Within r2SCAN+rVV10, a neutral missing oxygen atom (site 1 of 3) in MnNaSi$_2$O$_6$ clinopyroxene (40 atoms per supercell) is found to have a net spin magnetization integrated over the cell of 16 μB and a largest local spin magnetic moment μ$_{spin}$ of 3.840 μB.
The (100) surface of Cd$_5$Se$_3$Te$_2$ (space group I$\bar{4}$m2, tetragonal) (8.8 Å thick) was studied in r2SCAN, where its surface energy σ equals 0.30 J/m².
The (010) surface of TiZr$_2$N$_2$ (space group C2/m, monoclinic) (4.6 Å thick) was studied in HISS (remark: doubtful: it includes the strain energy of another functional's geometry), where its surface energy σ equals 1.77 J/m².
Within r2SCAN, a neutral missing carbon atom (site 2 of 3) in Al$_2$VTi$_4$C$_3$ (space group R3m, rhombohedral) (supercell size: 40 atoms, reference: pure elements) is found to have an E$_f$ of 2.55 eV.
Within SOGGA, NiCoPdPt$_3$Si$_6$ (space group Pm, monoclinic) is found to have a mean atomic volume of 13.1 Å^3/atom.
Within MACE-MPA-0 (machine-learned potential), the (010) surface of Ga$_2$In$_2$BAs$_5$ (space group Cm, monoclinic) (7.9 Å thick) is found to have a surface energy σ of 0.35 J/m².
A substitutional gallium impurity at the zinc site in CsCl-type ZnSc (1 in every 16 substituted) was studied in HISS, where its density of states within about 0.4 eV of the Fermi energy equals 0.492 states/eV per atom.
A free-standing 2D crystal of Pb$_2$GeBr$_6$ (space group P$\bar{3}$1m, trigonal) (2-layer-thick film) was studied in rVV10, where its ionization energy equals 6.82 eV.
Within BEEF-vdW, the (100) surface of BiLaO$_2$Te (space group I4mm, tetragonal) (4.0 Å thick) is found to have a theoretical E$_{gap}$ of 1.56 eV.
Within HSE06, the (100) surface of Sn$_2$Pd$_2$Ba (space group P4/nmm, tetragonal) (7.1 Å thick) is found to have a density of states within about 0.2 eV of the Fermi energy of 0.596 states/eV per atom.
The (100) surface of TaAsTe (space group Immm, orthorhombic) (7.1 Å thick) was studied in PBEsol, where its density of states within about 0.2 eV of the Fermi energy equals 0.690 states/eV per atom.
PtZrHfSe$_6$ (space group P3m1, trigonal) was studied in HSE06, where its theoretical largest gap near E$_F$ equals 0.507 eV and its theoretical energy gap between occupied and unoccupied states equals 0.507 eV.
AuCl$_2$ (space group Cmce, orthorhombic) was studied in rVV10, where its mean atomic volume equals 25.6 Å^3/atom. Measurements on AuCl2 (P-1) find a volume of 25.38 Å³/atom (diffraction).
A free-standing 2D crystal of ReSTe (space group P$\bar{1}$, triclinic) (2-layer-thick film) was studied in revTPSS, where its ionization energy equals 5.02 eV.
Within r2SCAN, Mg substituting for Si (site 2 of 2) in SiO2 (space group P212121) (1 in 16) is found to have a net spin magnetization integrated over the cell of 2 μB and a largest local spin magnetic moment μ$_{spin}$ of 0.364 μB.
A substitutional zirconium impurity at the scandium site (site 2 of 3) in HfSc$_3$C$_2$Sb$_2$ (space group P3m1, trigonal) (1 in every 12 substituted) was studied in MS-B86bl, where its density of states within about 0.4 eV of the Fermi energy equals 0.436 states/eV per atom.